Computed values

| crystal | symmetry | system | functional | remark | result | experiment |
|---|---|---|---|---|---|---|
| BeZn2O3 | Cmc21 | - | PET-OMat-S (machine-learned potential) | - | volume per atom 10 Å^3/atom | - |
| Mg2AlBiO6 | R3 | - | HSE06 | - | computed smallest valence-to-conduction band gap at the same k-point 3.151 eV | - |
| BaAu2P4 | Fddd, orthorhombic | - | r2SCAN+rVV10 | - | formation energy -0.6 eV/atom | - |
| B2Al3P3Sb2 | R3m, rhombohedral | - | TASK | - | N(E) within ~0.2 eV of EF 0.060 states/eV per atom | - |
| Ti2HfMoC4 | P2/m, monoclinic | - | PET-MAD-S 1.6 (machine-learned potential) | without LO-TO splitting | maximum zone-center phonon frequency (no LO-TO splitting) 724 cm⁻¹ | - |
| α-vanadium(V) oxide | - | - | PBEsol0 | - | computed band gap Eg 4.1 eV | optical gap 2.2 eV (orthorhombic, single crystal, optical absorption edge) |
| Ge7S5SeTe | R3m, rhombohedral | - | PBEsol | - | formation energy -0.2 eV/atom | - |
| Cu2ZnSiSeSTe2 | Cm, monoclinic | - | HSE06 | - | highest phonon frequency at q = 0 for the cell used in the calculation 442.4 cm⁻¹; formation energy referenced to the Fmm2 phases of Cu2ZnSiS2Te2 and Cu2ZnSiSe2Te2 -1.030 meV per atom | - |
| Rb2AlF6 | P-3m1, trigonal | - | r²SCAN | - | N(E) within ~0.2 eV of EF 1.623 states/eV per atom; Voigt–Reuss–Hill shear modulus 14.33 GPa; Hill Young's modulus EH 37.41 GPa; C11 57.25 GPa; C12 24.32 GPa; C13 21.91 GPa | - |
| 2H-tungsten disulfide | P63/mmc, hexagonal | +2.25% shear strain between [11-20] and [0001] | rVV10 | - | lowest zone-center optical phonon frequency (negative if imaginary) 22.83 cm⁻¹ | - |
| Co3Si | P63/mmc, hexagonal | -2.4% uniaxial strain along [0001] | HISS | - | volume per atom 10 Å^3/atom | - |
| BaOs2O6 | P-31m, trigonal | - | r²SCAN | - | computed band gap Eg 0.0 eV | - |
| HfZrIn | P4/nmm | - | HISS | - | computed band gap Eg 0.0 eV | - |
| L10 manganese aluminum | - | -1.6% biaxial strain in the (110) plane | HSE06 | doubtful; without LO-TO splitting | maximum zone-center phonon frequency (no LO-TO splitting) 275 cm⁻¹ | - |
| MoCuZn | P4mm, tetragonal | - | HISS+SOC | - | volume per atom 14 Å^3/atom | - |
| TiTa2Mn3 | P4/mmm | - | PBEsol | - | volume per atom 13 Å^3/atom | - |
| BaLaCuS4 | I4mm, tetragonal | - | HSE06 | - | formation energy -1.5 eV/atom | - |
| Al2BPAs2 | P3m1, trigonal | +1% biaxial strain in the (0001) plane | PBEsol | - | volume per atom 19 Å^3/atom | - |
| MgTlBiCl6 | P312, trigonal | +1.2% biaxial strain in the (11-20) plane | PET-OMat-S (machine-learned potential) | - | volume per atom 33 Å^3/atom | - |
| Sn4As7N | R3, rhombohedral | - | r²SCAN | - | lowest zone-center optical phonon frequency (negative if imaginary) 12.48 cm⁻¹ | - |
| Pd2In3 | P-3m1 | - | r2SCAN+SOC | - | formation energy -0.6 eV/atom | formation enthalpy -0.591 eV per atom (at 300 K, by direct drop calorimetry) |
| NiRuAl2 | I-4m2, tetragonal | - | HSE06 | - | N(E) within ~0.2 eV of EF 0.484 states/eV per atom; average vF 3.014 10⁵ m/s | - |
| Ga4Pb | I4/m | on the lattice of Al4Pb | r2SCAN+rVV10 | - | computed band gap Eg 0.0 eV | - |
| InSi | Cmcm, orthorhombic | - | PBEsol | - | N(E) within ~0.2 eV of EF 0.427 states/eV per atom | - |